Computed values

We ran LDA on a two-dimensional crystal of NiO and found that its electron work function is 5.30 eV.

When NaCl-type SnSe is calculated with LDA, the formation enthalpy is -0.48 eV/atom. Experiment gives SnSe (Pnma) a formation enthalpy of -94.1 kJ/mol, or -0.488 eV/atom (298 K).

When ZnCa₃F₈ (space group Cmmm) is calculated with AM05, the effective mass of electrons is 0.62 m_0.

We ran PBE on TaSiC2 (space group P63mc) (at 12 GPa) and found that its N(EF) is 0.358 states/eV per atom.

We ran PBE on cubic AlLaO₃ (uniaxially strained by +3% along [001], zero transverse strain) and found that its E_strained − E_unstrained is 8.948 meV per atom and its σ_uniaxial (tensile > 0) is 8.633 GPa.

When GeS₂ (space group I4̄2d) is calculated with HSE06@PBE, the calculated lowest direct bandgap is 3.603 eV.

We ran r2SCAN+D3(BJ) on Hg₂SO₄ (space group P2/c) ((001) plane strained biaxially by -1%) and found that its distance from oxygen to the furthest atom in its first coordination sphere is 1.508 angstrom and its lattice strain perpendicular to the (001) planes is 1.271 %.

We ran PET-OMAD-S (machine-learned potential) on NiZrGe₂ (space group Pmn2₁) ((001) plane strained biaxially by +0.5%) and found that its E_strained − E_unstrained is 0.634 meV per atom and its average in-plane stress (tensile positive) is 1.283 GPa.

We ran PET-OMat-S (machine-learned potential) on Mg₂Li (space group P3̄m1) (ε_[112̄0] = +0.75%, uniaxial) and found that its E_strained − E_unstrained is 0.139 meV per atom and its σ_uniaxial (tensile > 0) is 0.230 GPa.

When SnPdAuTi (space group F4̄3m) (at 15 gigapascals) is calculated with rev-vdW-DF2, the density of electronic states g(E) within roughly 0.2 eV on either side of the Fermi level is 0.552 states/eV per atom.

We ran MACE-MPA-0 (machine-learned potential) on Cu2S (space group Pn-3m) and found that its V/N is 20.4 Å^3/atom. Experimentally, Cu2S (P43212) has a volume of 15.02 Å³/atom (diffraction).

When TiTaWAl9 (space group Fmm2) is calculated with PBEsol (remark: doubtful: it includes the strain energy of another functional's geometry), the formation enthalpy is -0.30 eV/atom.

We ran PBE on BiGaCd₆ (space group R3̄m) and found that its V/N is 24.6 Å^3/atom.

We ran revTPSS on Cu₄PtPdCo₂ (space group P4mm) and found that its net spin moment is 0.49 μB per atom.

When Ge₂Y₂Te₅ (space group P3̄m1) (ε_[11̄00] = -1%, uniaxial) is calculated with rev-vdW-DF2, the effective mass of electrons is 0.23 m_0.

When AuCsSe (space group Cmcm) (ε_[100] = +3.6%, uniaxial) is calculated with PBE, the lattice parameter a is 7.622 angstrom, the lattice constant b is 8.741 angstrom, the lattice constant c is 7.330 angstrom, the density ρ is 5.561 g/cm³, the average nearest-neighbour interatomic distance is 2.853 angstrom and the shortest center-to-vertex distance in the Se coordination polyhedron is 2.452 angstrom. In experiments on AuCsSe (Cmcm), a = 7.165, b = 8.625, c = 6.862 Å (diffraction, on the paper's own axes).

When ZrHfC₂ (space group P4/mmm) (constrained to the HfTiC₂ lattice) is calculated with PBEsol, the single-crystal elastic constant C33 is 820.0 GPa, the single-crystal elastic constant C44 is 180.3 GPa, the νH is 0.247, the vL (polycrystal) is 7.871 km s⁻¹, the isotropic aggregate VS is 4.560 km s⁻¹ and the Debye temperature (elastic) is 674.3 K.

We ran LDA on Ge2SiN4 (space group Cc) (+3% biaxial strain in the (100) plane) (remark: doubtful) and found that its hole effective mass (harmonic mean over directions) is 1.317 m_0.

We ran PBE on Ti₂ZrBa₃O₉ (space group Amm2) (ε_[100] = -1%, uniaxial) and found that its calculated lowest direct bandgap is 2.738 eV.

When La2TiNiO6 (space group Fm-3m) is calculated with PBEsol, the net spin moment is 0.20 μB per atom.

We ran PBE on InLiPI (space group R3m) and found that its V/N is 27.7 Å^3/atom.

We ran r2SCAN on CSi₃ (space group P4̄m2) (+6.75% shear, axes [100] and [001]) and found that its N(EF) is 0.086 states/eV per atom.

When Pb₂K₂Se₅ (space group C2/c) (constrained to the K₂Sn₂Se₅ lattice) is calculated with LDA, the average nearest-neighbour interatomic distance is 2.780 angstrom and the Pb-site bond length averaged over the 5 nearest neighbours is 2.743 angstrom.

When Au4NF (space group P-43m) (at 2.5 GPa) is calculated with PBEsol, the minimum optical phonon frequency ω_min at the Γ point (imaginary modes negative) is 13.85 cm-1.

We ran PET-MAD-S 1.6 (machine-learned potential) on HgPdP₄ (space group Pc) and found that its formation enthalpy is -0.09 eV/atom.

When spinel Sn3N4 (space group Fd-3m) is calculated with PBE (remark: doubtful: the gap is so narrow that the bands may be inverted), the effective mass of electrons is 0.07 m_0.

We ran PBEsol on AgS₄I (space group I4₁/a) and found that its density of electronic states g(E) within roughly 0.4 eV on either side of the Fermi level is 0.630 states/eV per atom.

We ran HSE06@PBE on Sn₂La₂O₇ (space group Fd3̄m) (constrained to the La₂Pt₂O₇ lattice) and found that its calculated lowest direct bandgap is 4.994 eV. Measurements on unstrained Sn2La2O7 (pyrochlore, Fd-3m) find a band gap of 4.3 eV.

We ran PBE on Ti4C3N (space group R-3m) (-0.75% biaxial strain in the (0001) plane) and found that its lattice strain perpendicular to the (0001) planes is 0.377 %.

When Ba4CaZr5O15 (space group Cmmm) (+1% uniaxial strain along [001]) is calculated with PET-OMat-S (machine-learned potential), the E_strained − E_unstrained is 1.134 meV per atom and the σ_uniaxial (tensile > 0) is 2.407 GPa.

When AlInPAs (space group Pmm2) (ε_[100] = -1%, uniaxial) is calculated with HSE06, the calculated E_gap is 1.75 eV.

We ran rev-vdW-DF2 on Ti₃WSSe₇ (space group P3m1) (constrained to the WMo₃SSe₇ lattice) and found that its average nearest-neighbour interatomic distance is 2.513 angstrom and its Ti-site bond length averaged over the 6 nearest neighbours is 2.513 angstrom.